| formula | symmetry | system | theory | volume [Å³/atom] | measured |
|---|---|---|---|---|---|
| In$_{3}$O$_{4}$ | P1 | - | r2SCAN | 14 | - |
| Ag2MnCO2F6 | P-1 | - | r2SCAN | 15 | - |
| Cu$_{4}$SO$_{4}$Se | P4/n | - | r2SCAN+rVV10 | 14 | - |
| PdNiTi$_{2}$ | Pmm2 | - | r2SCAN | 14 | - |
| Zn2Ga2O5 | C2221 | - | r2SCAN | 11 | - |
| Fe$_{2}$Mg$_{2}$Se$_{5}$ | C2/m | - | r2SCAN+rVV10 | 23 | - |
| Fe$_{8}$Zn$_{3}$CaO$_{16}$ | I$\bar{4}$2d | - | r2SCAN+U | 11 | - |
| K3As | P63/mmc | - | r2SCAN+rVV10 | 36 | volume 36.99 Å³/atom (diffraction) |
| SrSiB$_{2}$O$_{6}$ | P2$_{1}$2$_{1}$2$_{1}$ | - | r2SCAN | 11 | - |
| BeZnS$_{2}$ | Pmn2$_{1}$ | - | r2SCAN+rVV10 | 17 | - |
| Fe$_{2}$Ni$_{2}$BaN$_{4}$ | P2$_{1}$/m | - | r2SCAN | 13 | - |
| Mo$_{2}$TaN$_{5}$ | Pca2$_{1}$ | - | r2SCAN | 11 | - |
| RuIrTeO6 | P21/c | - | r2SCAN+rVV10 | 12 | - |
| Mn$_{3}$BaS$_{4}$ | P2/c | - | r2SCAN | 25 | - |
| MnTa$_{2}$Mg | P4/mmm | NSP calculation | r2SCAN | 17 | - |
| InZnTe | Pc | - | r2SCAN+rVV10 | 28 | - |
| RhCuO$_{3}$ | P$\bar{1}$ | - | r2SCAN+U+rVV10 | 10 | - |
| CaCO3 | Pnma | - | r2SCAN | 10 | volume 11.35 Å³/atom (diffraction) |
| Au7Sn2C | P-31m | - | r2SCAN | 19 | - |
| BiPtTiO6 | C2 | - | r2SCAN+rVV10 | 12 | - |
| SnGaO$_{2}$ | P$\bar{3}$ | - | r2SCAN+rVV10 | 16 | - |
| SnSr$_{3}$O$_{4}$ | P4/mmm | - | r2SCAN | 17 | - |
| AuTh$_{4}$As$_{3}$ | Cmcm | - | r2SCAN+rVV10 | 27 | - |
| AuSr$_{3}$PO$_{2}$ | Pmm2 | - | r2SCAN | 20 | - |
| Nb5N4 | Pm | - | r2SCAN | 12 | - |
| InPd$_{3}$Si$_{4}$ | Pm | - | r2SCAN | 17 | - |
| CrLu$_{3}$Pr$_{3}$SbTe | P$\bar{6}$2m | - | r2SCAN | 29 | - |
| MgP$_{2}$ | Cmc2$_{1}$ | - | r2SCAN | 22 | - |
| BaVSe4 | Pna21 | - | r2SCAN | 26 | - |
| AlIrHfMg | F$\bar{4}$3m | - | r2SCAN | 16 | - |
| Hf$_{2}$NiN$_{3}$ | C2/m | - | r2SCAN | 13 | - |
| SnRuMn$_{2}$ | I$\bar{4}$m2 | - | r2SCAN | 15 | - |